Computed values

Crystal & Space group & Case & Theory & Remark & Result & experiment \\
\hline
CdSSeZn(11$\bar{2}$0) surface & P3m1, #156 & 4.1 Å slab & HSE06@PBE & - & computed E$_{g}$ 3.43 eV & Cd0.5Zn0.5S0.5Se0.5 (wurtzite, P63mc): band gap = 2.45 eV (film, 300 K, optical transmission) \\
HfSSe & Cm & sheet, 1 layer & PBE+D3(BJ) & - & enthalpy of formation -1.42 eV per atom & - \\
CoTa$_{2}$ & I4/mcm, #140 & - & EAM (force field) & - & volume per atom 15.7 Å^3/atom & volume = 15.49 Å³/atom (diffraction) \\
alpha-GeSe & Pnma & - & rev-vdW-DF2 & - & computed E$_{g}$ 0.66 eV & band gap = 1.2 eV (optical) \\
Al$_{2}$InSb$_{3}$(010) surface & Imm2, #44 & 13.5 Å slab & PBE+D3(BJ) & doubtful: it includes the strain energy of another functional's geometry & surface energy per unit area 0.74 J/m^2 & - \\
MoTi(010) surface & Cmmm, #65 & 13.8 Å slab & r2SCAN & doubtful: it includes the strain energy of another functional's geometry & surface energy per unit area 2.36 J/m^2 & - \\
Co$_{3}$Ge$_{2}$SiTi$_{3}$ & P$\bar{6}$, #174 & - & MACE-MPA-0 (machine-learned potential) & - & shear modulus (VRH average) 71.85 GPa; polycrystalline Young's modulus (Hill) 190.3 GPa; c$_{11}$ 252.0 GPa; c$_{12}$ 123.5 GPa; c$_{13}$ 157.3 GPa; c$_{33}$ 249.4 GPa & - \\
AgS$_{3}$Ta & Cmcm, #63 & neutral tantalum vacancy (VTa), supercell size: 30 atoms & PBEsol & - & DOS near E$_{F}$ (about ±0.4 eV) 0.323 states/eV per atom & - \\
Mg6Te5Se & P31m & - & PBE & - & mass density 3.610 g cm⁻³; nearest-neighbor distance averaged over all atoms 2.727 Å; a 7.875 Å; c-axis length 7.390 Å; average distance between Mg and its 4 nearest neighbours 2.782 Å & - \\
Cu3In2AlO6 & C2/m & (100) surface, 7.0 Å film & PBEsol & - & conduction band minimum below the vacuum level 5.49 eV & - \\
SnGe4Te5 & Cm & (010) surface, 4.2 Å film & SevenNet-l3i5 (machine-learned potential) & - & surface energy per unit area 0.18 J/m^2 & - \\
α-MgH2 & P42/mnm & neutral H vacancy, 48-atom cell & HSEsol & - & computed largest spacing between adjacent energy levels near the Fermi level 2.368 eV; computed gap between the highest occupied and lowest unoccupied levels 1.225 eV; net spin magnetization integrated over the cell 1 μB; largest local magnetic moment (spin contribution) 0.017 μB & - \\